DFT results

As measured, GeO2 (amorphous) at ambient pressure has a density of 3600 kg/m³.
Q: What does DFT (PBE) give for GeO2 in Pa-3 (at 8 GPa)?
A: The length of lattice vector a is 4.716 Å, the crystal density is 6.626 g/cm³, the mean nearest-neighbour distance is 1.927 Å and the avg. NN distance at the Ge site (6 neighbors) is 1.927 Å.

Task: estimate the DFT (PBE) result for YAlP2 in P3m1.
Answer: C13 48.01 GPa, C33 104.4 GPa, C44 1.04 GPa and ν_H 0.435

Q: What does DFT (PBE) give for Ge5SiN8 in F-43m?
A: The length of lattice vector a is 8.225 Å, the crystal density is 6.008 g/cm³, the mean nearest-neighbour distance is 1.899 Å, the shortest bond length from Ge to its first coordination sphere is 1.897 Å and the longest Ge bond length in the first coordination shell is 2.030 Å.

Task: estimate the MACE-MPA-0+D3(BJ) (machine-learned potential) result for ZnSnO2 in P4mm.
Answer: cell volume per atom 16.5 A^3/atom

Experimentally, ZnSO4 (Pnma) has a density of 3.8 g/cm³.
Q: What does DFT (PBEsol) give for ZnSO4 in F-43m?
A: The length of lattice vector a is 7.788 Å, the crystal density is 2.270 g/cm³, the mean nearest-neighbour distance is 1.541 Å, the shortest bond length from O to its first coordination sphere is 1.468 Å and the longest O bond length in the first coordination shell is 1.468 Å.

Task: estimate the DFT (PBEsol) result for ZrSi3O8 in C2/m.
Answer: cell volume per atom 9.0 A^3/atom

Q: What does rigid-ion Morse (force field) give for MgCoO2 in Pmmm (ε_biax = +2% in the (100) plane, all other strains zero)?
A: The total energy per atom referenced to zero strain is 8.857 meV atom⁻¹ and the mean in-plane stress (negative in compression) is 7.085 GPa.

Task: estimate the HSE06@PBE result for YGaAlN3 in Cm.
Answer: computed bandgap energy 3.67 eV

Task: estimate the PBE+SOC result for K2SrSnCl6 in P4/mmm.
Answer: hole conductivity effective mass (directional harmonic mean) 0.213 m0

Q: What does r2SCAN meta-GGA give for CoRuGeSi in P4mm?
A: The DOS within ~0.2 eV of E_F is 0.567 states/eV per atom and the average electron speed at the Fermi level is 2.858 10⁵ m/s.

Q: What does DFT (PBEsol) give for a 2D sheet of GaSbSe2Te?
A: The mean nearest-neighbour distance is 2.718 Å, the thickness d from the bottommost to the topmost atom is 6.719 Å, the length of lattice vector a is 3.935 Å and the avg. NN distance at the Ga site (6 neighbors) is 2.752 Å.

Q: What does HSEsol give for TiSiO4 in C2 (uniaxial strain ε = +1.5% along [001])?
A: The computed bandgap energy is 5.37 eV.

Task: estimate the PBE+D3(BJ) result for Cu2Au2O5 in P-3m1.
Answer: cell volume per atom 11.2 A^3/atom

Q: What does HSE06@PBE give for Sn2F3I in Cmcm?
A: The computed lowest direct band-gap energy E_dir is 3.195 eV.

Task: estimate the SevenNet-l3i5 (machine-learned potential) result for Fe2RhCoAl4 in P4/mmm (remark: without LO-TO splitting).
Answer: highest phonon wavenumber at q = 0 (without LO–TO splitting) 404 cm-1

Q: What does DFT (PBE) give for SiO2 in I4/mmm (remark: doubtful)?
A: The hole conductivity effective mass (directional harmonic mean) is 1.749 m0.

Task: estimate the GLLB-SC result for Zn3S2Se in P3m1 ((0001) in-plane biaxial strain of +3%).
Answer: effective mass of electrons 0.17 m0

Q: What does GW (G0W0@PBE) give for Al5GaN6 in P31m?
A: The computed lowest direct band-gap energy E_dir is 5.327 eV.

Q: What does PET-OMat-S (machine-learned potential) give for SnSi4C5 in R3m?
A: The E_f is 0.06 eV per atom.

Task: estimate the SCAN result for ZnTlGaO4 in R3m.
Answer: hole conductivity effective mass (directional harmonic mean) 0.842 m0

Experimentally, Al0.8Ga0.2Sb (alloy, F-43m) has a band gap of 1.49 eV (300 K, cast ingot, p-type 8.6e17 to 2.8e18 cm-3, optical).
Q: What does DFT-LDA give for GaAl4Sb5 in R3m?
A: The computed bandgap energy is 0.73 eV.

Q: What does PET-OMat-S (machine-learned potential) give for GaSb3As4 in R3m?
A: The E_f is 0.04 eV per atom.

Task: estimate the HSE06@PBE result for MgSbF5 in P2_1/c ((010) in-plane biaxial strain of -0.8%).
Answer: computed bandgap energy 5.49 eV

As measured, unstrained Ag2PbP2O7 (P-1) has a volume of 14.17 Å³/atom (diffraction).
Q: What does DFT (PBEsol) give for Ag2PbP2O7 in P-1 (uniaxial strain ε = -2% along [100])?
A: The cell volume per atom is 13.6 A^3/atom.